First-principles data

Calculations on LaRh3Pd2 [#191] with r2SCAN meta-GGA yield an interband part of Im ε(ω) at a photon energy of 0.5 eV of 106, an interband part of Im ε(ω) at a photon energy of 0.75 eV of 55, an interband part of Im ε(ω) at a photon energy of 1 eV of 38, an interband part of Im ε(ω) at a photon energy of 1.25 eV of 37, an interband part of Im ε(ω) at a photon energy of 1.5 eV of 34 and an interband part of Im ε(ω) at a photon energy of 2 eV of 22.
Calculations on Pd6GaSb2 [#189] with r2SCAN meta-GGA yield an interband part of Im ε(ω) at a photon energy of 0.5 eV of 52, an interband part of Im ε(ω) at a photon energy of 0.75 eV of 43, an interband part of Im ε(ω) at a photon energy of 1 eV of 31, an interband part of Im ε(ω) at a photon energy of 1.25 eV of 26, an interband part of Im ε(ω) at a photon energy of 1.5 eV of 28 and an interband part of Im ε(ω) at a photon energy of 2 eV of 27.
With HSE06 hybrid DFT, we obtain for Ca2MnTiO6 [#14] a calculated E_gap of 3.15 eV.
With HSE06 hybrid DFT, we obtain for Pu2NBr3 [#12] a calculated smallest direct gap of 1.77 eV.
With r2SCAN+U, we obtain for alpha-NaFeO2 [#166] an electron effective mass m* of 2.40 m_e.
Calculations on Ni3VTe2S2 [#35] with HSE06 hybrid DFT yield a maximum absolute site-projected moment within Ni spheres of 0.94 Bohr magnetons.
Calculations on Ac4ThP5 [#87] with r2SCAN+rVV10 yield a Vzz(Ac) of 7.45 ×10²¹ V/m², an asymmetry parameter of the electric field gradient at Ac of 0.09, a Vzz(Th) of 17.2 ×10²¹ V/m², an asymmetry parameter of the electric field gradient at Th of 0.00, an abs(CQ) for Th of 1292 MHz and a position of the highest-frequency peak in the thorium NQR spectrum of 388 MHz.
Calculations on Hf2Pt3 [#63] with r2SCAN meta-GGA yield a first-neighbor distance r(Hf–Pt) of 2.73 angstrom.
With r2SCAN+U, we obtain for CsUBr5 [#15] a separation of the two highest valence bands in the VBM spin channel of 0.01 eV.
With r2SCAN meta-GGA, we obtain for Ca2Pd2Sn [#71] an interband part of Im ε(ω) at a photon energy of 3 eV of 6.7 and an interband part of Im ε(ω) at a photon energy of 5 eV of 5.3.
With r2SCAN meta-GGA, we obtain for B2 TmTl a mean atomic volume of 25.9 Å³/atom. In the lab, it shows a volume of 24.72 Å³/atom (diffraction).
Calculations on the 99Ru Mössbauer spectrum of WMo2Ru5 [Fmm2] with r2SCAN meta-GGA yield an average isomer shift relative to Ru metal of 0.05 mm/s.